Computed values

Formula  Symmetry  System  Theory  Remark  Result  expt.
GaSeF  Pnnm  -  HSE06+D3  -  lattice parameter along the a axis 5.246 Å; unit cell dimension b 12.02 Å; c lattice constant 3.795 Å; D_calc 4.652 g/cm³; mean nearest-neighbour distance 1.993 Å; average spacing between neighboring layers 6.012 Å  -
alpha-VSr2O4  I4/mmm  Ru-on-vanadium substitution, 1/5 substitution  r2SCAN  doubtful  lattice parameter along the a axis 3.799 Å; c lattice constant 12.74 Å; mean distance between the dopant and its 6 nearest neighbours 2.011 Å; relative variation of the volume per atom 0.567 %  -
Ni2CoV3Si3  P3m1  -  r2SCAN  -  lattice parameter along the a axis 3.722 Å; c lattice constant 10.04 Å; D_calc 5.700 g/cm³; mean nearest-neighbour distance 2.315 Å; shortest interatomic distance 2.281 Å  -
Ni  Fm-3m  W substituting for Ni, 6.25% W  PBEsol  -  lattice parameter along the a axis 3.493 Å; mean distance between the dopant and its 12 nearest neighbours 2.482 Å; relative variation of the volume per atom 2.683 %  -
Zn2HgCdSe4  Pmm2  -  r2SCAN  -  lattice parameter along the a axis 4.155 Å; unit cell dimension b 8.303 Å; c lattice constant 5.978 Å  -
AlTi8C4  I4/m  -  r2SCAN  -  lattice parameter along the a axis 10.59 Å; c lattice constant 3.114 Å  -
La4PoTe3  Pm-3m  Sn-on-Po substitution, 1/4 substitution  r2SCAN  -  lattice parameter along the a axis 6.535 Å; mean distance between the dopant and its 6 nearest neighbours 3.170 Å; relative variation of the volume per atom 0.093 %  -
Al6CuLa2Si4  R-3m  Ca-on-La substitution, 1/8 substitution  r2SCAN  -  lattice parameter along the a axis 4.162 Å; c lattice constant 52.67 Å; mean distance between the dopant and its 6 nearest neighbours 3.062 Å; relative variation of the volume per atom -0.297 %  -
NdTeCl  -  (001) thin film, film thickness ~8 Å  PBEsol  -  lattice parameter along the a axis 4.408 Å; mean nearest-neighbour distance 3.037 Å; distance between the outermost atomic planes 5.958 Å  -
Hf3S2Se3Te  Cm  -  r²SCAN+D3(BJ)  -  lattice parameter along the a axis 14.09 Å; unit cell dimension b 3.749 Å; c lattice constant 9.141 Å  -
Ga2Ag2Ca  I4/mmm  Sn-on-Ga substitution, 1/18 substitution  r2SCAN  -  lattice parameter along the a axis 4.426 Å; c lattice constant 10.58 Å; mean distance between the dopant and its 5 nearest neighbours 2.739 Å; relative variation of the volume per atom 1.121 %  -
SnAg8  I4/mmm  -  r2SCAN  -  lattice parameter along the a axis 8.784 Å; c lattice constant 4.183 Å  -
rock-salt InN  Fm-3m  Te substituting for In, 1 in 16  r2SCAN  -  lattice parameter along the a axis 4.697 Å; mean distance between the dopant and its 6 nearest neighbours 2.341 Å; relative variation of the volume per atom 2.273 %  -
TiIrCo2  P4/mmm  Hf substituting for Ti, 1 in 8  r2SCAN  -  lattice parameter along the a axis 3.676 Å; c lattice constant 3.670 Å; mean distance between the dopant and its 12 nearest neighbours 2.646 Å; relative variation of the volume per atom 1.222 %  -
Cs2ThCl6  Fm-3m  Ba substituting for Cs, 1 in 8  r2SCAN  -  lattice parameter along the a axis 10.76 Å; mean distance between the dopant and its 12 nearest neighbours 3.583 Å; relative variation of the volume per atom -1.934 %  -
AlZn2Rh3  Cmmm  -  r2SCAN  -  lattice parameter along the a axis 4.213 Å; unit cell dimension b 12.63 Å; c lattice constant 5.968 Å; D_calc 9.756 g/cm³; mean nearest-neighbour distance 2.569 Å; shortest interatomic distance 2.562 Å  -
ZrNi3Ge2  P63/mmc  -  r2SCAN  -  lattice parameter along the a axis 3.958 Å; c lattice constant 12.17 Å  -
Zn3Mg4O7  Imm2  N-on-O substitution (site 4 of 7), x_N = 14.3%  r2SCAN  -  lattice parameter along the a axis 3.000 Å; unit cell dimension b 4.184 Å; c lattice constant 21.33 Å; mean distance between the dopant and its 6 nearest neighbours 2.148 Å; relative variation of the volume per atom 0.875 %  -
Sn4Ni2Pt  R-3m  -  r2SCAN  -  lattice parameter along the a axis 4.159 Å; c lattice constant 26.79 Å  -
iron(III) oxide  R-3c  Ru-on-Fe substitution, 1/16 substitution  PBEsol  -  lattice parameter along the a axis 4.717 Å; c lattice constant 13.29 Å; mean distance between the dopant and its 6 nearest neighbours 1.989 Å; relative variation of the volume per atom 1.559 %  -
AlFe2Mn  I4/mmm  Ag-on-Mn substitution, 1/8 substitution  PBEsol  -  lattice parameter along the a axis 3.983 Å; c lattice constant 5.626 Å; mean distance between the dopant and its 8 nearest neighbours 2.504 Å; relative variation of the volume per atom 1.893 %  -
La2MgGeO6  R-3  As-on-O substitution, 1/18 substitution  r2SCAN  -  lattice parameter along the a axis 5.579 Å; c lattice constant 14.28 Å; mean distance between the dopant and its 2 nearest neighbours 2.508 Å; relative variation of the volume per atom 8.544 %  -
MgKRbCl4  I4mm  Cd-on-Mg substitution, 1/5 substitution  HSE06  -  lattice parameter along the a axis 5.052 Å; c lattice constant 15.99 Å; mean distance between the dopant and its 6 nearest neighbours 2.608 Å; relative variation of the volume per atom 2.041 %  -
Ag2Cu2Al  P3m1  Au substituting for Cu (site 4 of 4), 25% Au  r2SCAN  -  lattice parameter along the a axis 2.833 Å; c lattice constant 21.95 Å; mean distance between the dopant and its 12 nearest neighbours 2.834 Å; relative variation of the volume per atom 4.025 %  -
ZnTi4Ge7  I-4m2  -  r2SCAN  -  lattice parameter along the a axis 3.656 Å; c lattice constant 28.51 Å  -
silver tetraiodozincate  Pmn21  Bi-on-Zn substitution, 1/4 substitution  r2SCAN  -  lattice parameter along the a axis 9.186 Å; unit cell dimension b 7.729 Å; c lattice constant 7.355 Å; mean distance between the dopant and its 4 nearest neighbours 3.160 Å; relative variation of the volume per atom 1.869 %  -
SnGe2Te3  Cm  Ga-on-Ge substitution (site 4 of 4), 1/12 substitution  r2SCAN  -  lattice parameter along the a axis 7.840 Å; unit cell dimension b 4.268 Å; c lattice constant 21.11 Å; mean distance between the dopant and its 6 nearest neighbours 3.076 Å; relative variation of the volume per atom -1.324 %  -
SnTiSe4  P2/c  Te-on-Se substitution (next to 2 Sn and 1 Ti), x_Te = 12.5%  r²SCAN+D3(BJ)  -  lattice parameter along the a axis 6.189 Å; unit cell dimension b 7.603 Å; c lattice constant 6.442 Å; mean distance between the dopant and its 3 nearest neighbours 2.873 Å; relative variation of the volume per atom 3.184 %  -
InZnLaMg  F-43m  -  r2SCAN  -  lattice parameter along the a axis 7.319 Å; D_calc 5.817 g/cm³; mean nearest-neighbour distance 3.169 Å; average distance from Zn to its 8 nearest neighbors 3.169 Å  -
TaCo2Al  Fm-3m  V substituting for Co, 1 in 16  r2SCAN  -  lattice parameter along the a axis 5.947 Å; mean distance between the dopant and its 8 nearest neighbours 2.626 Å; relative variation of the volume per atom 1.338 %  -
Ni3Ti-type Pd3Zr  -  -  r2SCAN  -  lattice parameter along the a axis 5.648 Å; c lattice constant 9.287 Å; D_calc 10.62 g/cm³; mean nearest-neighbour distance 2.806 Å; shortest interatomic distance 2.775 Å  a = 5.612, c = 9.235 Å
ZnAuLaCa  F-43m  Cu-on-Au substitution, 1/8 substitution  r2SCAN  -  lattice parameter along the a axis 7.382 Å; mean distance between the dopant and its 8 nearest neighbours 3.182 Å; relative variation of the volume per atom -0.452 %  -